| crystal | space group | case | method | remark | result | lab value |
|---|---|---|---|---|---|---|
| Co₇Ge₂Si₂ | #156 | - | PET-OMat-S (machine-learned potential) | - | elastic constant C44 43.54 GPa | - |
| Ge2Si | P3m1 | - | GFN1-xTB (tight binding) | - | elastic constant C44 34.25 GPa; Poisson's ratio (Hill average) 0.281; Vickers hardness (empirical estimate) 5.725 GPa; longitudinal speed of sound in a polycrystal 5.522 km/s; transverse speed of sound in a polycrystal 3.050 km/s; elastic Debye temperature 353.0 K | - |
| N₃Sc₂Y | #164 | - | PET-MAD-S 1.6 (machine-learned potential) | - | elastic constant C44 147.1 GPa; Poisson's ratio (Hill average) 0.172; longitudinal speed of sound in a polycrystal 8.586 km/s; transverse speed of sound in a polycrystal 5.406 km/s; elastic Debye temperature 765.5 K | - |
| CsRbI2 | P-3m1 | - | MACE-MPA-0 (machine-learned potential) | - | elastic constant C44 5.68 GPa | - |
| C₄CrNbTi₆ | #187 | - | PET-OMat-S (machine-learned potential) | - | elastic constant C44 33.57 GPa; Poisson's ratio (Hill average) 0.356; longitudinal speed of sound in a polycrystal 7.046 km/s; transverse speed of sound in a polycrystal 3.332 km/s; elastic Debye temperature 479.8 K | - |
| Al₂C₄Hf₃Ta₃ | #156 | - | MACE-MPA-0 (machine-learned potential) | - | elastic constant C44 112.4 GPa; Poisson's ratio (Hill average) 0.241; longitudinal speed of sound in a polycrystal 5.485 km/s; transverse speed of sound in a polycrystal 3.205 km/s; elastic Debye temperature 437.2 K | - |
| SSeSn | #156 | same cell size and shape as GeSSe | MACE-MPA-0+D3(BJ) (machine-learned potential) | - | elastic constant C44 12.15 GPa | - |
| CGe₃ | #115 | - | DFT (PBEsol) | - | elastic constant C44 77.47 GPa; Poisson's ratio (Hill average) 0.253; Vickers hardness (empirical estimate) 9.501 GPa; longitudinal speed of sound in a polycrystal 5.798 km/s; transverse speed of sound in a polycrystal 3.336 km/s; elastic Debye temperature 430.0 K | - |
| Cr₄N₅Zr | #166 | - | MACE-MPA-0 (machine-learned potential) | - | elastic constant C44 102.7 GPa; Poisson's ratio (Hill average) 0.309; longitudinal speed of sound in a polycrystal 6.772 km/s; transverse speed of sound in a polycrystal 3.563 km/s; elastic Debye temperature 561.0 K | - |
| Co₂FP | #166 | - | CHGNet 0.3.0 (machine-learned potential) | doubtful: it relaxed to a cell whose proportions differ from the given one's by over 8% | elastic constant C44 4.91 GPa; Poisson's ratio (Hill average) 0.436 | - |
| niobium phosphide (NbP) | #109 | - | DFT (PBEsol) | - | elastic constant C44 104.9 GPa; Poisson's ratio (Hill average) 0.269; longitudinal speed of sound in a polycrystal 7.292 km/s; transverse speed of sound in a polycrystal 4.101 km/s; elastic Debye temperature 544.4 K | C44 = 109 GPa (tetragonal non-centrosymmetric, single crystal, 77 K, ultrasound pulse-echo) |
| NbN | Fm-3m | on the lattice of ZrN | DFT (PBE) | - | elastic constant C44 63.70 GPa; Poisson's ratio (Hill average) 0.296; longitudinal speed of sound in a polycrystal 6.249 km/s; transverse speed of sound in a polycrystal 3.366 km/s; elastic Debye temperature 486.9 K | unstrained NbN (Fm-3m): C44 = 117 GPa (295 K, neutron scattering), Poisson's ratio = 0.26 (sound velocity), Debye temperature = 363 K (calorimetric, heat capacity); unstrained NbN (hexagonal epsilon-NbN, P63/mmc): longitudinal speed of sound = 8.77 km/s (ceramic, 300 K, ultrasonic interferometry), transverse speed of sound = 4.91 km/s (ceramic, 300 K, ultrasonic interferometry) |
| GaInS₃ | #161 | - | MACE-MPA-0 (machine-learned potential) | - | elastic constant C44 4.66 GPa | - |
| AsGa₃PSb | #156 | - | SevenNet-l3i5 (machine-learned potential) | - | elastic constant C44 26.35 GPa | - |
| Ta2Si3C5 | R3m | - | MACE-MPA-0 (machine-learned potential) | - | elastic constant C44 26.78 GPa; Poisson's ratio (Hill average) 0.346; longitudinal speed of sound in a polycrystal 5.797 km/s; transverse speed of sound in a polycrystal 2.815 km/s; elastic Debye temperature 410.2 K | - |
| MoNbRu₂ | #99 | - | PET-OMat-S (machine-learned potential) | - | elastic constant C44 64.56 GPa; Poisson's ratio (Hill average) 0.382 | - |
| ordered AgInI₀.₅Cl₀.₅Br | #99 | - | DFT (PBE) | - | elastic constant C44 -0.18 GPa | - |
| PdPt₃ | #166 | - | MACE-MPA-0 (machine-learned potential) | - | elastic constant C44 43.91 GPa; Poisson's ratio (Hill average) 0.386; longitudinal speed of sound in a polycrystal 4.045 km/s; transverse speed of sound in a polycrystal 1.743 km/s; elastic Debye temperature 234.7 K | - |
| CGaGeV | #160 | - | PET-OMat-S (machine-learned potential) | - | elastic constant C44 27.84 GPa; Poisson's ratio (Hill average) 0.386; longitudinal speed of sound in a polycrystal 4.889 km/s; transverse speed of sound in a polycrystal 2.105 km/s; elastic Debye temperature 282.9 K | - |
| magnesium phosphide (Mg₃P₂) | #164 | - | PET-OMAD-S (machine-learned potential) | - | elastic constant C44 31.54 GPa; Poisson's ratio (Hill average) 0.304; longitudinal speed of sound in a polycrystal 6.525 km/s; transverse speed of sound in a polycrystal 3.464 km/s; elastic Debye temperature 430.2 K | - |
| LiNbO3-type magnesium titanate | #161 | - | rigid-ion Morse (force field) | - | elastic constant C44 97.97 GPa; Poisson's ratio (Hill average) 0.274; longitudinal speed of sound in a polycrystal 9.266 km/s; transverse speed of sound in a polycrystal 5.171 km/s; elastic Debye temperature 788.1 K | MgTiO3 (R-3): Debye temperature = 687 K (from elastic constants, from the density and sound velocities measured by Liebermann); MgTiO3 (ilmenite structure, R-3): longitudinal speed of sound = 8.38 km/s (polycrystal), transverse speed of sound = 4.49 km/s (polycrystal) |
| Al4As3P | P-43m | - | r2SCAN meta-GGA | - | elastic constant C44 60.05 GPa; Poisson's ratio (Hill average) 0.256; Vickers hardness (empirical estimate) 7.011 GPa; longitudinal speed of sound in a polycrystal 6.474 km/s; transverse speed of sound in a polycrystal 3.706 km/s; elastic Debye temperature 435.3 K | - |
| rock-salt SrO | Fm-3m | - | revPBE+D3(BJ) | - | elastic constant C44 52.92 GPa | C44 = 56 GPa |
| cadmium metaarsenate (CdAs₂O₆) | #162 | - | PET-OMat-S (machine-learned potential) | - | elastic constant C44 36.64 GPa; Poisson's ratio (Hill average) 0.299; longitudinal speed of sound in a polycrystal 6.028 km/s; transverse speed of sound in a polycrystal 3.227 km/s; elastic Debye temperature 473.4 K | - |